Calculated properties

1. ZnMg3O4 (Pm-3m), (001) plane strained biaxially by +2%: r²SCAN (remark: doubtful) lowest zone-center optical phonon frequency (negative if imaginary) 185.4 cm-1
2. Na5H7Se4O18 (P-1), (010) plane strained biaxially by +1.2%: PET-OMat-S+D3(BJ) (machine-learned potential) E_strain 0.649 meV per atom, average of the two in-plane principal stresses (tension taken as positive) 0.699 GPa
3. α-beryllium oxide: GGA-PBE directionally averaged hole effective mass (harmonic mean) 1.043 m_e
4. NdCsTe2 (R-3m): GGA-PBEsol density of states N(E) averaged over approximately E_F ± 0.2 eV 1.690 states/eV per atom, mean Fermi velocity ⟨v_F⟩ 0.526 10⁵ m/s, degree of spin polarisation around E_F 99.77 %, largest on-site spin moment 2.988 μB
5. cubic SrTiO3 (Pm-3m), -2% uniaxial strain along [110]: GGA-PBEsol theoretical density 5.224 g/cm3, average nearest-neighbor distance ⟨d_NN⟩ 2.089 angstrom, distance from oxygen to the closest atom in its first coordination shell 1.932 angstrom, distance from oxygen to the furthest atom in its first coordination sphere 1.954 angstrom, mean ε_trans 0.506 % [observed: unstrained SrTiO3 (isometric, Pm-3m): density = 5.13 g/cm³ (single crystal)]
6. Ge2Sb2SeTe4 (Cm), (001) plane strained biaxially by -1.6%: GGA-PBEsol unit-cell parameter a 12.93 angstrom, cell length b 5.843 angstrom, unit-cell edge length c 9.353 angstrom, theoretical density 6.405 g/cm3, average nearest-neighbor distance ⟨d_NN⟩ 2.783 angstrom, distance from antimony to the closest atom in its first coordination shell 2.897 angstrom
7. CsMoO3 (Pm-3m), on the lattice of CsMoF3: LAK total magnetic moment per atom 0.07 μB/atom
8. GaRuBi2O6 (P4/mmm), under 8 GPa pressure: GGA-PBE atomic volume 11.8 Å³ per atom
9. Nb2TiZrN4 (C2/m): MACE-MPA-0 (machine-learned potential) atomic volume 11.0 Å³ per atom
10. SnTiSrBaO6 (F-43m): MACE-MPA-0 (machine-learned potential) bulk modulus B 150 GPa
11. Sn4SSeTe2 (Pm): rVV10 unit-cell parameter a 4.760 angstrom, cell length b 4.335 angstrom, unit-cell edge length c 12.07 angstrom, theoretical density 5.607 g/cm3, average nearest-neighbor distance ⟨d_NN⟩ 2.812 angstrom, angle β between the conventional lattice vectors a and c 90.37 °
12. BeMgSe2 (R-3m): LDA (VWN) directionally averaged hole effective mass (harmonic mean) 0.416 m_e
13. MnTl2Ge2O6 (Fdd2): PBE+U formation enthalpy -1.79 eV/atom
14. Cd4SiS6 (Cc): GGA-PBEsol distance from sulfur to the closest atom in its first coordination shell 2.118 angstrom, distance from sulfur to the furthest atom in its first coordination sphere 2.537 angstrom
15. TaSeTe (P-6m2): rev-vdW-DF2 atomic volume 24.4 Å³ per atom
16. WSiC2 (P63mc), -4.5% uniaxial strain along [0001], other dimensions held: LAK calculated bandgap 0.00 eV
17. Sb2SeTe2, freestanding sheet, uniaxial strain of +1% parallel to the shortest primitive vector: GGA-PBEsol calculated bandgap 0.75 eV
18. ZrTa2Si6 (C222), -0.8% biaxial strain in the (010) plane: SevenNet-l3i5 (machine-learned potential) atomic volume 15.1 Å³ per atom
19. PtSi (platinum silicide) (P63mc): GGA-PBEsol formation enthalpy -0.36 eV/atom [observed: PtSi (Pnma): formation enthalpy = -120 kJ/mol (298.15 K)]
20. TiGe2O6 (C2), under uniaxial strain of +3% in the [001] direction: GGA-PBEsol atomic volume 15.6 Å³ per atom
21. SrLaGaO4 (strontium lanthanum gallate) (I4mm), under uniaxial strain of +2% in the [110] direction: GGA-PBEsol lowest zone-center optical phonon frequency (negative if imaginary) 79.96 cm-1, average ε_∞ 4.528, long-wavelength index of refraction (isotropic average) 2.128 [observed: unstrained SrLaGaO4 (tetragonal, I4/mmm): electronic permittivity = 4.54 (along a, infrared reflectance); unstrained SrLaGaO4 (alloy, I4/mmm): refractive index = 2.053 (along c, ellipsometry at 488 nm)]
22. IrNiGeSi (Pmc21), -1.5% uniaxial strain along [010]: GGA-PBEsol unit-cell parameter a 3.469 angstrom, cell length b 5.826 angstrom, unit-cell edge length c 5.403 angstrom, theoretical density 10.69 g/cm3, average nearest-neighbor distance ⟨d_NN⟩ 2.351 angstrom, distance from germanium to the closest atom in its first coordination shell 2.339 angstrom
23. AlGa3As4 (P3m1), (0001) plane strained biaxially by +1.5%: GGA-PBEsol atomic volume 23.5 Å³ per atom
24. CrHoC2 (Cmcm): GGA-PBE formation enthalpy -0.25 eV/atom